First-principles data

CrVO3 (R-3, rhombohedral) was studied in r2SCAN+U+rVV10, where its density equals 5.08 g/cm³ and its energy above competing phases equals -3 meV/atom.
Within HSE, Li4HfO4 (Cmcm, orthorhombic) is found to have a calculated band gap of 6.04 eV.
Within r2SCAN+rVV10, Cs2TlBiBr6 (Fm-3m, cubic) is found to have a calculated least direct gap of 1.68 eV.
CsLiMnTe2 (I-4m2, tetragonal) was studied in r2SCAN+rVV10, where its volume equals 31.8 Å³ per atom.
Within r²SCAN, BaSrIn2Ge2 (P63/mmc, hexagonal) is found to have a formation energy of -0.61 eV per atom.
CsTlSn2Se6 (P1, triclinic) was studied in HSEsol, where its volume equals 32.1 Å³ per atom.
KAlGeO4 (P63) was studied in HSE, where its calculated band gap equals 5.70 eV.
Within PBEsol+DMFT at 600 K, paramagnetic, CdFeO2 (C2/m, monoclinic) (double counting: following, kelvin: 600) is found to have a gap of the paramagnet by DMFT of 0.4 eV, a paramagnet's largest lasting local moment along one axis by DMFT of 3.9 μB and a largest instantaneous local moment along one axis by DMFT of 3.88 μB.
Within HSEsol, ZnBeSe2 (I-42d, tetragonal) is found to have a volume of 19.3 Å³ per atom.
Within r²SCAN, Ag2MgO4 (I41/a, tetragonal) is found to have a net magnetic moment of 0.00 μB per atom.
NaY2CuSe4 (R3m, rhombohedral) was studied in HSE, where its calculated band gap equals 1.94 eV.
In experiments on CrNbF6 (I4/mmm), the volume is 16.22 Å³/atom (293 K, diffraction). CrNbF6 (I4/mmm, tetragonal) was studied in r²SCAN, where its volume equals 17.1 Å³ per atom.